Simulation summary

Hf₂TaTe₆ (C2/m, monoclinic) / r²SCAN+rVV10 / volume per atom 29.5 Å³ per atom
LaPdPtGe₂ (C2, monoclinic) / HSE03 (remark: doubtful: it includes the strain energy of another functional's geometry) / E − E(I4̄m2 ordering) 0.955 meV per atom
H₈Mn₃P₂O₁₂ (P2₁/c, monoclinic) / PBEsol (remark: not the ground state) / magnetic moment per atom 0.60 μB per atom
InAl₂B₂BiSb₄ (Imm2, orthorhombic), [001], [100] shear strain component = +2.25% / PET-MAD-S 1.6 (machine-learned potential) / E_strain 1.879 meV per atom / shear stress component 1.048 GPa
C₂Cl₄N₃P (Cmcm, orthorhombic), at 6 gigapascals / HSE06+D3(BJ) (remark: without LO-TO splitting) / ω_max(Γ) 1623 cm⁻¹
CsRb₃Pd₂H₈ (P4̄, tetragonal), at 2 gigapascals / HSE06 / relative volume variation -11.28 %
Ca₃YPt₄ (I4/mmm, tetragonal), under uniaxial strain of +1.5% in the [001] direction, other dimensions fixed / r2SCAN / average nearest-neighbor distance 2.993 Å / min. Ca–1NN distance 2.977 Å / maximum first-shell Ca–neighbour separation r_max 3.563 Å
WIr₂Co (Amm2, orthorhombic) / LDA / magnetic moment per atom 0.03 μB per atom
Co₂Cu₇ (P3̄1m, trigonal) / EAM (force field) / volume per atom 11.7 Å³ per atom
Sc₅SeS₄ (R3̄m, rhombohedral) / PBEsol / heat of formation -1.95 eV/atom
Fe₆N (P3̄1m, trigonal) / PBEsol / density ρ 8.155 g/cm³ / average nearest-neighbor distance 1.865 Å / unit-cell edge length a 4.424 Å / c-axis lattice parameter 4.194 Å / avg. 1NN shell distance (Fe site) 1.865 Å
Ni₂InCuSn₄ (P3̄m1, trigonal) / r2SCAN / elastic constant C33 154.3 GPa / elastic constant C44 44.08 GPa / Poisson's ratio (Hill) 0.299 / longitudinal wave velocity of the polycrystalline aggregate 4.175 km/s / S-wave velocity of the polycrystalline material 2.237 km/s / Debye characteristic temperature from elastic data 275.1 K
Ca₄TeSF₄ (Cmmm, orthorhombic), ε_[010] = +1.2%, uniaxial / B3PW91 / theoretical direct band gap 4.014 eV / median optical excitation energy 7.240 eV
Sc₃Hf₂TaPt₆ (Cmmm, orthorhombic) / r2SCAN / D(E) averaged from about 0.4 eV below to about 0.4 eV above E_F 0.755 states/eV per atom
CdPb₄S₄Se (R3m, rhombohedral) / PBEsol / harmonic mean of the directional hole effective masses 0.193 m_0
CaMg₂CdTe₃Se (P1, triclinic) / PET-OMat-S (machine-learned potential) / volume per atom 29.2 Å³ per atom
KYHfTiO6 (F-43m), at 4 GPa / MS1 / harmonic mean of the directional hole effective masses 1.197 m_0
Fe₃Co₃Pt₂ (Fmmm, orthorhombic) / HSE06 / theoretical E_g 0.00 eV
C₂I₄O₂Pt₂ (C2/c, monoclinic), at 2 gigapascals / HSE06+D3(BJ) / theoretical E_g 2.37 eV
IrGa4Al (I4/mcm), -1.2% biaxial strain in the (001) plane / optB88-vdW / theoretical E_g 0.00 eV
Al₂SeSCl₂ (Pm, monoclinic), under uniaxial strain of +2.4% in the [010] direction, other dimensions fixed / rev-vdW-DF2 / harmonic mean of the directional hole effective masses 1.430 m_0 / median optical excitation energy 7.059 eV
Y5SiS4 (I4/m) / PET-OMAD-S (machine-learned potential) / modulus of rigidity (Hill average) 46.56 GPa / Young's modulus E in the Hill approximation 118.9 GPa / elastic constant C11 188.4 GPa / elastic constant C12 50.01 GPa / elastic constant C13 26.18 GPa / elastic constant C33 216.5 GPa
thortveitite-type scandium disilicate / LAK / volume per atom 11.7 Å³ per atom [experiment: volume 11.47 Å³/atom (diffraction)]
NaAc2FeS6 (Fm-3m) / HSE06 / D(E) averaged from about 0.2 eV below to about 0.2 eV above E_F 0.128 states/eV per atom / spin polarization near the Fermi level 0.87 % / maximum local spin moment 3.148 μB